DFT results

We ran GW (G₀W₀@LDA) on tetragonal perovskite lead titanate ((001) biaxial strain, ε_∥ = +2%, ε_⊥ = 0) and found that its calculated band gap is 3.6 eV.

When ordered Si0.5Ge0.5 [No. 166] (uniaxial strain ∥ [11-20]: +2%) is calculated with Tersoff (force field), the energy relative to the unstrained cell is 3.765 meV/atom and the uniaxial stress, positive in tension is 2.848 GPa.

When GaBPSb [No. 160] is calculated with rev-vdW-DF2, the volume is 19 Å³/atom.

We ran r2SCAN meta-GGA on Li2ScYS4 [C2/m] (on the lattice of Li2ScBiS4) and found that its mean distance to the nearest neighbour is 2.622 Å and its mean distance from the Y site to its 6 nearest neighbours is 2.727 Å.

When TiNbO4 [No. 119] (+3.38% [100]/[001] shear strain) is calculated with DFT (PBE), the density of states within about 0.2 eV of the Fermi level is 0.558 states/eV per atom, the spin polarisation near the Fermi level is 60.22 %, the largest spin moment on one atom is 0.418 μB, the energy relative to the unstrained cell is 1.009 meV/atom and the shear stress is 0.911 GPa.

We ran HSE06@PBE on Li3As [P63/mmc] and found that its calculated smallest direct gap is 2.563 eV.

When W3VSi8 [No. 12] is calculated with LAK (remark: doubtful: it includes the strain energy of another functional's geometry), the formation energy is -0.2 eV/atom.

When BiGaSe2Te [No. 156] (at 1 GPa) is calculated with r2SCAN+D3(BJ), the density of states within about 0.4 eV of the Fermi level is 0.178 states/eV per atom.

When CoPd2Au2Cu [No. 6] (-1% equibiaxial strain in (001)) is calculated with DFT (PBE) (remark: doubtful), the density of states within about 0.2 eV of the Fermi level is 0.862 states/eV per atom.

We ran PBE+U on SbFeO3 [No. 161] and found that its hole mass (harmonic mean over directions) is 1.727 m_e and its largest spin moment on one atom is 4.170 μB.

We ran DFT (PBE) on PdFe [No. 221] (at 7.5 GPa) and found that its lattice constant a is 3.009 Å, its density is 9.888 g/cm³, its mean distance to the nearest neighbour is 2.606 Å and its mean distance from the Pd site to its 8 nearest neighbours is 2.606 Å.

We ran DFT (PBEsol) on Al4HfZrC5 [No. 160] and found that its formation energy is -0.4 eV/atom.

We ran PW91 on a two-dimensional crystal of MoReSe4 (-0.75% in-plane biaxial strain) and found that its density of states within about 0.2 eV of the Fermi level is 0.407 states/eV per atom.

When Pb2GeSiO8 [No. 82] (constrained to the Sn2GeSiO8 lattice) is calculated with r2SCAN meta-GGA, the mean distance to the nearest neighbour is 1.766 Å.

We ran rSCAN on CdZnSeTe [No. 160] ((10-10) biaxial strain, ε_∥ = -3.6%, ε_⊥ = 0) and found that its calculated band gap is 1.2 eV.

We ran PBE+D3(BJ) on sulfur (S) [No. 55] (uniaxial strain ∥ [001]: -1%) (remark: doubtful) and found that its lattice constant a is 4.246 Å and its lattice constant b is 7.707 Å.

When AuCu3-type YTl3 [No. 221] is calculated with WC, the volume is 26 Å³/atom. In the lab, it shows a volume of 25.71 Å³/atom (diffraction).

We ran PET-OMat-S (machine-learned potential) on Sr6Ru2ZnO12 [No. 12] ((001) biaxial strain, ε_∥ = +2.25%, ε_⊥ = 0) and found that its energy relative to the unstrained cell is 8.867 meV/atom and its mean in-plane stress, positive in tension is 4.192 GPa.

We ran DFT (PBE) on rutile magnesium fluoride [No. 136] (+1% equibiaxial strain in (001)) and found that its lattice constant a is 4.731 Å, its lattice constant c is 3.066 Å, its density is 3.015 g/cm³, its mean distance to the nearest neighbour is 2.019 Å, its shortest distance from Mg to its first shell of neighbours is 2.019 Å and its longest distance from Mg to its first shell of neighbours is 2.031 Å. Measurements on unstrained MgF2 (tetragonal, P42/mnm) find a = 4.621 Å and a density of 3.177 g/cm³ (single crystal, 298 K).

We ran PET-OMAD-S (machine-learned potential) on HfZrSi2O8 [No. 21] (uniaxial strain ∥ [100]: +0.5%) (remark: without LO-TO splitting) and found that its highest zone-center phonon frequency is 885 cm-1. As measured, unstrained HfZrSi2O8 (alloy, I41/amd) has a highest zone-centre phonon of 1014 cm⁻¹ (Raman spectroscopy).

When CoNiSi4 [R-3m] (+3% uniaxial strain along [0001], other dimensions held) is calculated with PET-OMat-S (machine-learned potential), the energy relative to the unstrained cell is 7.711 meV/atom and the uniaxial stress, positive in tension is 6.062 GPa.

We ran DFT (PBE) on LuNaSSe [No. 109] ([110] axis strained by +1.5%, remaining dimensions unchanged) and found that its mean electron effective mass is 0.38 m_e.

When Ga3Al2P4As [No. 8] (uniaxial strain ∥ [001]: +2%) is calculated with DFT (PBEsol), the lattice constant a is 12.91 Å, the lattice constant b is 3.873 Å, the lattice constant c is 9.704 Å, the density is 3.656 g/cm³, the mean distance to the nearest neighbour is 2.373 Å and the shortest distance from P to its first shell of neighbours is 2.357 Å.

When LiIrF6 [No. 148] is calculated with vdW-DF-cx, the volume is 13 Å³/atom. Measurements on it find a volume of 12.60 Å³/atom (diffraction).